First-principles data

Compound, Space group, Case, Theory, Result, experimental value
perovskite Ti3AlC, -, -, DFT-r2SCAN, volume 14 Å³ per atom, -
sulvanite-type Cu3NbTe4, -, -, DFT-PBE, computed band gap 1.0 eV, -
Mo, Im-3m, -, DFT-PBEsol, lattice constant a 3.130 Å; density 10.39 g/cm³; mean distance to the nearest neighbour 2.711 Å, "a = 3.14 Å, density = 10220 kg/m³ (>99% pure)"
CdZnS2, P-4m2, -, HSE06@PBE, computed band gap 2.5 eV, -
La4PTe3, Pm-3m, -, PET-OMAD-S (machine-learned potential), bulk modulus 54 GPa, -
wurtzite carborundum, -, -, DFT-PBEsol, elastic constant C33 546.0 GPa; elastic constant C44 150.1 GPa; Poisson's ratio (Hill average) 0.175; Vickers hardness (empirical estimate) 27.89 GPa; longitudinal speed of sound in a polycrystal 12.07 km/s; transverse speed of sound in a polycrystal 7.573 km/s, "SiC (6H, P63mc): Knoop hardness = 2480 kgf/mm²; SiC (phase not stated): Poisson's ratio = 0.16 (ceramic, hot-pressed), longitudinal speed of sound = 12021 m/s (ceramic, direct sintered, density 3.147 g/cm3, ultrasonic), transverse speed of sound = 7220 m/s (ceramic, sintered plate, average of nine points, ultrasonic pulse-echo)"
CaF2-type cobalt disilicide, -, at 15 GPa, DFT-r2SCAN, volume 12 Å³ per atom, CoSi2 (Fm-3m) at ambient pressure: volume = 12.87 Å³/atom (diffraction)
TiNbCN, I41md, -, DFT-r2SCAN, lowest optical phonon at the zone centre (negative if imaginary) 193.3 cm⁻¹; resistivity from phonons at 300 K (in the basal plane) 18.31 μΩ cm; resistivity from phonons at 300 K (along c) 63.89 μΩ cm; electron-phonon coupling constant λ 0.749; electrons' mean free path at 300 K 3.822 nm, -